Computed values

EAM (force field) run on cubic Co7Ni (space group Fm-3m, #225) finished: bulk modulus B = 177 GPa
GGA-PBEsol run on Nb2BiS6 (space group C2/m) finished: bulk modulus B = 49 GPa
r²SCAN run on cubic Cu3N (space group Pm-3m, #221) finished: bulk modulus B = 129 GPa [measured: bulk modulus = 114 GPa (powder, synchrotron X-ray diffraction in a diamond anvil cell)]
PET-OMAD-S (machine-learned potential) run on cubic La3RuSn (space group Pm-3m, #221) finished: bulk modulus B = 53 GPa
GGA-PBEsol run on Ba10N4SeS3 (space group P1) finished: bulk modulus B = 33 GPa
SevenNet-l3i5 (machine-learned potential) run on cubic TiCo5 (space group F-43m, #216) finished: bulk modulus B = 194 GPa
BEEF-vdW run on orthorhombic RuCu2Al4 (space group Cmmm, #65) finished: bulk modulus B = 126 GPa
MACE-MPA-0 (machine-learned potential) run on tetragonal Fe5Ir (space group P4/mmm, #123) finished: bulk modulus B = 202 GPa
GGA-PBEsol run on Pt3Ni3GeSi5 (space group P4mm) finished: bulk modulus B = 186 GPa
PET-OMat-S (machine-learned potential) run on monoclinic Fe2Co2Pt5Au3 (space group Cm, #8) finished: bulk modulus B = 182 GPa
r²SCAN run on Tl4HClBr2 (space group P2/m) finished: bulk modulus B = 18 GPa
PET-OMat-S (machine-learned potential) run on MnFe5Ga4 (space group P4/mmm) finished: bulk modulus B = 169 GPa
PET-OMat-S (machine-learned potential) run on trigonal Lu9Al3O2 (space group P-3m1, #164) finished: bulk modulus B = 74 GPa
MACE-MPA-0 (machine-learned potential) run on rhombohedral Ti2Nb5 (space group R-3m, #166) finished: bulk modulus B = 135 GPa
PET-OMat-S (machine-learned potential) run on AcRuCoO6 (space group P312) finished: bulk modulus B = 127 GPa
GGA-PBEsol run on trigonal SrPb2Te3 (space group P-3m1, #164) finished: bulk modulus B = 42 GPa